Ir2Pt in Immm by r²SCAN -> volume 14.6 Å³/atom
Ge2N2O in Cmc21 by GAM -> volume 14.2 Å³/atom; vs experiment: volume = 13.68 Å³/atom (diffraction)
Ti3NbNi2 in Fmm2 by PBEsol -> volume 14.5 Å³/atom
Ca2Au2Ga in C2/m by r2SCAN+D4+SOC -> volume 22.6 Å³/atom
Ti2ZnSn in C2/m by r²SCAN -> volume 17.0 Å³/atom
MgPb3O4 in P-43m by GAM -> volume 20.2 Å³/atom
Si2C3 in I-4m2, at a pressure of 2.5 GPa by PET-OMat-S (machine-learned potential) -> volume 9.4 Å³/atom
LiGaC in F-43m by PBEsol+D3(BJ) -> volume 10.0 Å³/atom